{"compound": "TiGeSi2N4O2", "space_group": "P1, No. 1", "method": "MACE-MPA-0+D3(BJ) (machine-learned potential)", "isotropic aggregate VS [km/s]": 3.753, "θD^el [K]": 521.4}
{"compound": "Sn3PtS6Se2", "space_group": "P1, No. 1", "system": "Cl(Se) (next to 1 Pt and 2 Sn), site fraction 1/4", "method": "PBE+D3(BJ)", "substitution energy [eV]": -0.2}
{"compound": "boron nitride", "space_group": "P-6m2, No. 187", "method": "SCAN", "calculated minimum direct band gap [eV]": 4.968, "experimental value": "BN (hexagonal (layered), P63/mmc): smallest direct gap 6.42 eV (film, 300 K, photocurrent excitation spectroscopy)"}
{"compound": "Li2LuCl5", "space_group": "I4/m, No. 87", "system": "(100) surface, 12.1 Å thin film", "method": "RPBE", "ionization potential (IP) [eV]": 7.0}
{"compound": "HfZr2N3", "space_group": "P-3m1, No. 164", "method": "PET-MAD-S 1.6 (machine-learned potential)", "second-order elastic constant C44 [GPa]": 169.6, "Voigt-Reuss-Hill Poisson ratio ν_VRH": 0.241}
{"compound": "ordered GaTe0.5Se0.5", "system": "2D sheet", "method": "MS2", "remark": "doubtful", "ionization potential (IP) [eV]": 5.7}
{"compound": "ordered Hf0.25Zr0.75C", "space_group": "Cmmm, No. 65", "system": "Ti(Hf), (110)-oriented, in-plane biaxial strain of -2.4%, 1 of 4 sites doped", "method": "GGA-PBEsol", "substitution energy [eV]": 0.5}
{"compound": "cesium monoxide", "system": "slab cut parallel to the (11-20) plane, ≈8-Å-thick layer", "method": "GGA-PBE", "length of lattice vector a [Å]": 7.385, "b-axis lattice constant [Å]": 7.892, "avg. NN distance rNN [Å]": 2.677, "distance between the outermost atomic planes [Å]": 6.893}
{"compound": "In2NP", "space_group": "R3m, No. 160", "system": "(11-20) surface, 5.7 Å thin film", "method": "GGA-PBEsol", "γ_surf [J/m^2]": 0.7}
{"compound": "HfZrTiGeO8", "space_group": "I-4, No. 82", "method": "r2SCAN meta-GGA", "bulk modulus [GPa]": 226}
{"compound": "PtCrSb2", "space_group": "P-3m1, No. 164", "method": "GGA-PBEsol", "enthalpy of formation [eV per atom]": -0.2}
{"compound": "lutetium orthotantalate", "space_group": "P2/c, No. 13", "system": "(001) surface, 7.9 Å thin film", "method": "GGA-PBE", "electron affinity χ [eV]": 3.2}
{"compound": "Ba2SrSnHf4O12", "space_group": "I4/mmm", "method": "MACE-MPA-0 (machine-learned potential)", "enthalpy of formation [eV per atom]": -3.3}
{"compound": "PtSTe", "space_group": "P-3m1, No. 164", "system": "Cl(Te), site fraction 1/8", "method": "RPBE", "remark": "doubtful: it includes the strain energy of another functional's geometry", "substitution energy [eV]": -0.3}
{"compound": "wurtzite aluminium antimonide", "system": "(11-20) surface, 10.9 Å thin film", "method": "HSE06@PBE", "ionization potential (IP) [eV]": 5.3, "experimental value": "AlSb (F-43m): ionisation energy 5.2 eV"}
{"compound": "GeSiO4", "space_group": "P21", "system": "(001) surface, 14.1 Å film", "method": "GGA-PBEsol", "calculated minimum direct band gap [eV]": 2.873}